Simulation summary

Within PET-OMat-S (machine-learned potential), ordered Fe2Sb0.5As0.5 (P4mm, No. 99) (-3.6% biaxial strain in the (110) plane) is found to have a V/N of 14.3 A^3/atom.

Sc2InGaSe6 (R3) (-2% biaxial strain in the (0001) plane) was studied in SevenNet-0 (machine-learned potential), where its V/N equals 24.1 A^3/atom.

the Co-Ag compound Co2Ag (I4/mmm, No. 139) (-3.6% biaxial strain in the (001) plane) was studied in EAM (force field), where its V/N equals 13.0 A^3/atom.

Within rVV10, In4TeSeS2 (P3m1, No. 156) is found to have a V/N of 30.4 A^3/atom.

Within r2SCAN meta-GGA, the Y-Cu-Al compound YCu4Al8 (I4/mmm, No. 139) is found to have a V/N of 15.0 A^3/atom.

Within MACE-MPA-0 (machine-learned potential), SnO2 (Fd-3m) is found to have a V/N of 30.0 A^3/atom. Experimentally, SnO2 (P42/mnm) has a volume of 11.92 Å³/atom (diffraction).

Co5Ag2Cu (P3m1) (-0.75% biaxial strain in the (0001) plane) was studied in EAM (force field), where its V/N equals 12.8 A^3/atom.

Within SevenNet-0 (machine-learned potential), the Ba-Hg-Pb compound BaHgPb (C2/m, No. 12) (+1.5% biaxial strain in the (001) plane) is found to have a V/N of 35.4 A^3/atom.

Within MACE-MPA-0 (machine-learned potential), Ba3ZrTi2O9 (barium zirconium titanium oxide) (Cmmm, No. 65) is found to have a V/N of 13.9 A^3/atom.

CsSrI3 (Cm) was studied in DFT-LDA, where its V/N equals 48.0 A^3/atom.

CaMg2Sb2 (calcium magnesium antimonide) (P-3m1, No. 164) was studied in PW91, where its V/N equals 29.1 A^3/atom. Experiment gives it a volume of 28.51 Å³/atom (diffraction).

Within DFT (PBE), InAlSe3 (P63/mmc) is found to have a V/N of 25.1 A^3/atom.